Calculations on a freestanding sheet of InS (indium(II) sulfide) (space group C2/m) (2L) with PBE+D3(BJ) yield a valence band maximum below the vacuum level of 5.82 eV.

Calculations on the (001) face of SnF₂ (tin(II) fluoride) (space group P4₁2₁2) (d_slab = 6.4 Å) with RPBE yield a valence band maximum below the vacuum level of 5.48 eV.

Calculations on a (100)-oriented film of Al₂Cl₃Ga₂P₃ (around 10 Å in thickness, indices relative to the ordered structure's axes, outermost P exchanged for Sb) with LAK yield a valence band maximum below the vacuum level of 5.24 eV.

Calculations on the (110) surface of ScAlN2 (space group P4/mmm) (6.4 Å film) with DFT-LDA yield a valence band maximum below the vacuum level of 3.87 eV.

With HSE06@PBE, we obtain for the (112̄0) face of wurtzite gallium(III) phosphide (space group P6₃mc) (d_slab = 11.5 Å) a valence band maximum below the vacuum level of 5.81 eV. Experimentally, GaP (F-43m) has an ionisation energy of 6.01 eV.

Calculations on the (112̄0) face of CSi₃ (space group P3m1) (d_slab = 3.4 Å) with DFT (PBE) yield a valence band maximum below the vacuum level of 4.60 eV.

With DFT-LDA, we obtain for a freestanding sheet of ordered Cd₀.₅Zn₀.₅Cl₂ (space group C2/m) (1L) a valence band maximum below the vacuum level of 8.06 eV.

With DFT (PBE), we obtain for the (11-20) surface of Sn2SeTe (space group R-3m) (4.3 Å film) a valence band maximum below the vacuum level of 4.73 eV.

With DFT (PBEsol), we obtain for the (112̄0) face of YScO₃ (yttrium orthoscandate) (space group P3m1) (d_slab = 5.3 Å) a valence band maximum below the vacuum level of 4.36 eV.

With HSE06@PBE, we obtain for the (112̄0) face of aluminum gallium arsenide (AlGa₂As₃) (space group P3m1) (d_slab = 4.0 Å) a valence band maximum below the vacuum level of 5.77 eV.

Calculations on the (101̄0) face of GaN (gallium(III) nitride) (d_slab = 11.2 Å) with HSE06@PBE yield a valence band maximum below the vacuum level of 6.53 eV. As measured, GaN (P63mc) has an ionisation energy of 7.5 eV (p-type; sum of electron affinity and band gap).

With PW91, we obtain for the (010) face of orthorhombic vanadia (space group Pmmn) (d_slab = 17.5 Å) a valence band maximum below the vacuum level of 6.42 eV.

With DFT (PBEsol), we obtain for a sheet of Bi2Te2S (space group R3m) (2 layers) (remark: doubtful) a valence band maximum below the vacuum level of 4.71 eV.

Calculations on a sheet of BiP2V3C6 with DFT-LDA (remark: doubtful) yield a valence band maximum below the vacuum level of 6.06 eV.

Calculations on a freestanding sheet of Ge₂SbScSe₅ (space group P3m1) (1L) with DFT-LDA (remark: doubtful) yield a valence band maximum below the vacuum level of 5.17 eV.

With DFT (PBEsol), we obtain for a freestanding sheet of SSeW (remark: doubtful) a valence band maximum below the vacuum level of 5.11 eV.

Calculations on the (110) face of niningerite (magnesium sulphide) (d_slab = 14.6 Å) with DFT (PBEsol) yield a valence band maximum below the vacuum level of 5.08 eV.

With DFT (PBE), we obtain for the (112̄0) face of GeSeSn₂Te₂ (space group P3m1) (d_slab = 4.3 Å) a valence band maximum below the vacuum level of 4.75 eV.

Calculations on the (010) face of ZrS₂ (zirconium(IV) sulfide) (space group P2₁/c) (d_slab = 12.7 Å) with PBE0@PBE yield a valence band maximum below the vacuum level of 4.96 eV. Experimentally, ZrS2 (P-3m1) has an ionisation energy of 6.9 eV (single crystal, (001) face, photoemission threshold).

With DFT-LDA, we obtain for the (010) surface of AlGaAs2 (space group Cm) (4.0 Å film) a valence band maximum below the vacuum level of 5.83 eV.

Calculations on a freestanding sheet of BN (boron nitride) (space group P6̄m2) (2L) with HSE06@PBE (remark: doubtful) yield a valence band maximum below the vacuum level of 6.68 eV.

With HSE06 hybrid DFT, we obtain for a sheet of SnGeSSe3 (remark: doubtful) a valence band maximum below the vacuum level of 6.32 eV.

Calculations on the (0001) face of rh-indium sesquioxide (d_slab = 7.2 Å) with HSE06 hybrid DFT yield a valence band maximum below the vacuum level of 7.80 eV. As measured, In2O3 (Ia-3) has an ionisation energy of 8.15 eV.

With DFT (PBE), we obtain for the (11-20) surface of CdSnP2 (space group R3m) (8.5 Å film) a valence band maximum below the vacuum level of 5.13 eV.